Simulation summary

LS2 [Ccc2] / DD-RSH-CAM / theoretical band gap 10.1 eV
CaGa2SnAs4 [I-42m] / HSE06 / theoretical band gap 0.9 eV
cadmium metaarsenate [P-31m] / HSE06 / theoretical band gap 4.2 eV
spinel zinc indate / TASK / theoretical band gap 2.9 eV
Sr3MoN4 [C2/c] / HSE06 / theoretical band gap 3.0 eV
MgSnAsP [I212121] / r2SCAN / theoretical band gap 1.4 eV
dicalcium germanide [Pnma] / HSE06 / theoretical band gap 0.7 eV
NpPd8 [I4/mmm] / r2SCAN / theoretical band gap 0.0 eV
Be2TeSe [I-42d] / G0W0 with spin-orbit coupling / theoretical band gap 3.4 eV
Y4O4S3 [Amm2] / DD-RSH-CAM with spin-orbit coupling / theoretical band gap 3.6 eV
Ag4Ga [I4/m] / OFR2 / theoretical band gap 0.0 eV
Cd2Sn2AsP3 [C2] / an optimally tuned hybrid with spin-orbit coupling / theoretical band gap 0.9 eV
Cd3Zr2O7 [Cmc21] / an optimally tuned hybrid with spin-orbit coupling / theoretical band gap 4.0 eV
orthorhombic zinc germanium dinitride / r2SCAN+D4 / theoretical band gap 2.3 eV; vs experiment: band gap 3.2 eV (powder, diffuse reflectance at room temperature)
Ag2HgGeSeS3 [Pc] / r2SCAN+rVV10 / theoretical band gap 0.8 eV
barium magnesium niobium oxide [P-3m1] / DD-RSH-CAM with spin-orbit coupling / theoretical band gap 5.4 eV
Mg2ZrO4 [P4122] / r2SCANh / theoretical band gap 6.1 eV
La4PtIn12 [Im-3m] / r2SCAN / theoretical band gap 0.0 eV
PtTeBr2 [P-1] / HSE06 / theoretical band gap 1.2 eV
AlVSe2O8 [P21/c] / r2SCAN+U+rVV10 / theoretical band gap 3.5 eV
NaInO2 [R-3m] / HSE06+D3 / theoretical band gap 3.8 eV; vs experiment: band gap 3.9 eV (powder)
Ra3TiTa4O15 [Pc] / TASK / theoretical band gap 3.5 eV
Th5SbTe4 [I4/m] / r2SCAN+rVV10 / theoretical band gap 0.0 eV
LaPr3Al4O12 [R32] / r2SCAN (remark: 4f levels left out) / theoretical band gap 4.5 eV
Mn6Ga2C [P4/mmm] / r2SCAN / theoretical band gap 0.0 eV
CaAl2SnAs4 [I-42m] / HSE06 / theoretical band gap 1.7 eV
HgSn(BO3)2 [R-3] / HSE06 / theoretical band gap 3.5 eV
K2Cd(CO3)2 [R-3m] / optB86b-vdW / theoretical band gap 2.6 eV
tetragonal yttrium digermanate / HSEsol / theoretical band gap 5.9 eV
Na2Zn2Si2O7 [Ama2] / r2SCANh / theoretical band gap 5.0 eV
YMoB4 [Pbam] / r2SCAN+rVV10 / theoretical band gap 0.3 eV; vs experiment: band gap 0.28 eV (resistivity vs temperature)
calcium diazide [Fddd] / r2SCANh / theoretical band gap 4.7 eV